Simulation summary

crystal	symmetry	system	lab value	functional	result
TaS2Cl2	#2	(001) surface	-	HSE06, with the vacuum from r2SCAN+rVV10	IP (HSE06) 5.83 eV; HSE06 electron affinity 3.43 eV
LiInF4	#60	(010) surface, against: InP	-	HSE06, with the vacuum from r2SCAN	IP (HSE06) 10.62 eV; HSE06 electron affinity 3.98 eV
LiReO2F4	#113	(001) surface	-	HSE06, with the vacuum from r2SCAN+rVV10	IP (HSE06) 10.27 eV; electron affinity χ of the lowest-energy surface calculated with HSE06 5.09 eV
defect chalcopyrite zinc aluminum telluride	-	(110) surface	-	HSE06, with the vacuum from r2SCAN+rVV10	IP (HSE06) 6.16 eV; HSE06 electron affinity 3.87 eV
Cu4TiS4	#121	(001) surface	-	HSE06, with the vacuum from r2SCAN+rVV10	IP (HSE06) 6.85 eV; electron affinity χ of the lowest-energy surface calculated with HSE06 4.45 eV
lithium bismuthate (LiBiO3)	#12	(001) surface	-	HSE06, with the vacuum from r2SCAN+rVV10	IP (HSE06) 7.98 eV; electron affinity χ of the lowest-energy surface calculated with HSE06 5.55 eV
TlCuI2	I-4m2	(116) surface	-	HSE06, with the vacuum from r2SCAN+rVV10	IP (HSE06) 5.76 eV; electron affinity χ of the lowest-energy surface calculated with HSE06 3.46 eV
LiBiOCl2	#129	(001) surface	-	HSE06, with the vacuum from r2SCAN+rVV10	IP (HSE06) 7.97 eV; electron affinity χ of the lowest-energy surface calculated with HSE06 4.26 eV
TlAlSe2	#140	(110) surface	-	HSE06, with the vacuum from r2SCAN+rVV10	IP (HSE06) 4.56 eV; electron affinity χ of the lowest-energy surface calculated with HSE06 3.70 eV
bismuth trichloride (BiCl3)	#63	(010) surface, against: GaAs	-	HSE06, with the vacuum from r2SCAN+rVV10	IP (HSE06) 8.57 eV; HSE06 electron affinity 4.81 eV
vacancy-ordered double perovskite potassium hexachloropalladate	-	(111) surface	-	HSE06, with the vacuum from r2SCAN+rVV10	IP (HSE06) 7.69 eV; electron affinity χ of the lowest-energy surface calculated with HSE06 5.43 eV
wurtzite gallium(III) nitride	-	(10-10) surface	electron affinity 4.06 eV ((10-10) face, scanning tunnelling spectroscopy in vacuum); GaN (P63mc): ionisation energy 7.5 eV (p-type; sum of electron affinity and band gap)	HSE06, with the vacuum from r2SCAN	IP (HSE06) 6.39 eV; HSE06 electron affinity 3.18 eV
NbMoO5Cl	#6	(012) surface	-	HSE06, with the vacuum from r2SCAN+rVV10	IP (HSE06) 9.07 eV; electron affinity χ of the lowest-energy surface calculated with HSE06 5.90 eV
aluminum oxide chloride (AlOCl)	#59	(001) surface	-	HSE06, with the vacuum from r2SCAN+rVV10	IP (HSE06) 8.86 eV; HSE06 electron affinity 1.60 eV
Ga2Al2SeS5	#10	(001) surface	-	HSE06, with the vacuum from r2SCAN+rVV10	IP (HSE06) 7.89 eV; HSE06 electron affinity 5.40 eV
chalcopyrite ZnSnAs2	I-42d	(110) surface	-	HSE06, with the vacuum from r2SCAN+rVV10	IP (HSE06) 5.19 eV; electron affinity χ of the lowest-energy surface calculated with HSE06 4.28 eV